AgAuPd₃Sn (Pm) by r2SCAN+SOC → V/N 16.5 Å³ per atom
MgSe (magnesium selenide) (P4₂/mnm) by DFT-PBEsol → V/N 27.3 Å³ per atom
LiRhS₂ (P3̄m1) by r2SCAN+D3(BJ)-ATM → V/N 15.4 Å³ per atom
ordered ZnS₀.₅Se₀.₅ (Cm) by DFT-HSE06 → V/N 21.5 Å³ per atom
C₂SiTi (R3m), (0001) in-plane biaxial strain of +2% by rev-vdW-DF2 → V/N 12.1 Å³ per atom
BeMgTe₄Zn₂ (P3m1) by r2SCAN+D3(BJ)-ATM → V/N 27.9 Å³ per atom
TaS₂ (tantalum disulphide) (R3̄m) by rev-vdW-DF2 → V/N 19.4 Å³ per atom [experimental value: TaS2 (Fmm2): volume 35.06 Å³/atom (diffraction)]
ordered Ga₀.₇₅Al₀.₂₅P₀.₅Sb₀.₅ (R3m) by DFT-PBEsol → V/N 24.3 Å³ per atom